{"formula": "cubic ZnPbRb2F6", "sg": "Fm-3m", "xc": "hybrid DFT (HSE06)", "calculated Eg [eV]": 5.48}
{"formula": "monoclinic Ba2SiF8", "sg": "C2/m", "xc": "DFT (r2SCAN)", "calculated Eg [eV]": 7.19}
{"formula": "triclinic HgCu2BrCl2I", "sg": "P1", "case": "+1.6% (001) biaxial strain", "xc": "DFT (r2SCAN)", "mean atomic volume [A^3/atom]": 27.7}
{"formula": "B1 silver chloride", "xc": "GW (G0W0@PBE)", "calculated Eg [eV]": 2.23, "observed": "band gap = 3.2 eV (rock-salt, 300 K, indirect)"}
{"formula": "ferroelectric LiTaO3", "sg": "R3c", "case": "+0.8% biaxial strain in the (10-10) plane", "xc": "DFT-PBEsol", "calculated Eg [eV]": 3.72, "observed": "unstrained LiTaO3 (R3c): band gap = 4.64 eV (optical absorption edge)"}
{"formula": "orthorhombic Sn3TiO8", "sg": "C222", "xc": "DFT (r2SCAN)", "mean atomic volume [A^3/atom]": 13.2}
{"formula": "rhombohedral Sn2Si3Ge5", "sg": "R3m", "xc": "PET-OMAD-S (machine-learned potential)", "mean atomic volume [A^3/atom]": 24.0}
{"formula": "rhombohedral ZnMg3Ge8", "sg": "R-3m", "xc": "MACE-MPA-0 (machine-learned potential)", "G_VRH [GPa]": 15.95, "aggregate Young's modulus Y (VRH) [GPa]": 43.50, "second-order elastic constant C11 [GPa]": 77.48, "second-order elastic constant C12 [GPa]": 35.34, "second-order elastic constant C13 [GPa]": 44.42, "second-order elastic constant C33 [GPa]": 74.79}
{"formula": "rhombohedral BiSr2SbO6", "sg": "R-3", "case": "at p = 4 GPa", "xc": "GW (G0W0@HSE06)", "calculated lowest direct band-gap energy E_dir [eV]": 4.840}
{"formula": "trigonal Ge3Si2C", "sg": "P3m1", "case": "+1.6% (11-20) biaxial strain", "xc": "DFT-PBEsol", "mean atomic volume [A^3/atom]": 18.5}
{"formula": "NbNiPt", "sg": "C2/c", "xc": "optB88-vdW", "remark": "doubtful: it includes the strain energy of another functional's geometry", "enthalpy of formation [eV atom⁻¹]": -0.50}
{"formula": "orthorhombic AgMgCsS2", "sg": "Cmme", "xc": "HISS+SOC", "bulk elastic modulus [GPa]": 21}
{"formula": "rhombohedral ZnMg3O4", "sg": "R-3m", "xc": "DFT-PBEsol", "remark": "without LO-TO splitting", "ω_max(Γ) [1/cm]": 649}
{"formula": "tetragonal Al5CoNbTi", "sg": "P4/mmm", "xc": "BEEF-vdW", "enthalpy of formation [eV atom⁻¹]": -0.29}
{"formula": "monoclinic NaS2F2", "sg": "C2/m", "xc": "DFT (r2SCAN)", "remark": "without LO-TO splitting", "ω_max(Γ) [1/cm]": 773}
{"formula": "orthorhombic HgZnS2", "sg": "Pmn2_1", "case": "+0.75% (001) biaxial strain", "xc": "DFT (r2SCAN)", "lowest q = 0 optical phonon frequency ν_opt (minus sign if imaginary) [1/cm]": 15.83}